Simulation summary

Formula; Space group; Case; measured; Functional; Remark; Result
Ba3NaMg4; P4/mmm; -; -; HSE06; doubtful: it includes the strain energy of another functional's geometry; formation energy -0.01 eV atom⁻¹
ordered Pt3In0.5Al0.5; P4/mmm; -; -; MACE-MPA-0 (machine-learned potential); -; B_0 204 GPa
NbNi3; Pmmn; -; volume 12.44 Å³/atom (diffraction); r2SCAN-L; -; volume 12.2 Å^3/atom
NbPd2; Immm; at 9 GPa; -; PBEsol; -; volume 14.7 Å^3/atom
LuTaSe4; P2/c; at 0.5 GPa; -; HSE12s; -; calculated bandgap 1.12 eV
Ba7Y3O2; Cmmm; on the lattice of Ba7In3O2; -; SevenNet-l3i5 (machine-learned potential); -; B_0 27 GPa
Co4MgIn3; P4/mmm; -; -; PET-OMat-S (machine-learned potential); -; "isotropic shear modulus μ (Hill approximation) 56.84 GPa; Young's modulus E in the Hill approximation 146.1 GPa; elastic stiffness constant C11 156.0 GPa; elastic stiffness constant C12 94.87 GPa; elastic stiffness constant C13 88.13 GPa; elastic stiffness constant C33 166.0 GPa"
Sr2PtIn3Ga4; P-4m2; -; -; HISS; -; calculated bandgap 0.00 eV